{"compound": "trigonal titanium dioxide (TiO2)", "space_group": "P3121", "experiment": "TiO2 (P42/mnm): volume 10.39 Å³/atom (300 K, diffraction)", "method": "PBEsol", "volume [Å³/atom]": 19.7}
{"compound": "rhombohedral PdCo", "space_group": "R-3m", "experiment": "PdCo (alloy, Fm-3m): saturation moment per atom 1.165 μB (magnetic induction)", "method": "PBE", "net magnetic moment [μB/atom]": 1.09}
{"compound": "tetragonal RhLi4H4", "space_group": "I4/m", "system": "substitutional nickel on the rhodium site, substitution level 1/4", "method": "PBEsol", "density of states within about 0.4 eV of the Fermi level [states/eV per atom]": 0.143}
{"compound": "cubic AlPdLi2", "space_group": "F-43m", "system": "(110) surface, 8.6 Å thick film", "method": "r²SCAN", "remark": "doubtful", "density of states within about 0.2 eV of the Fermi level [states/eV per atom]": 0.430}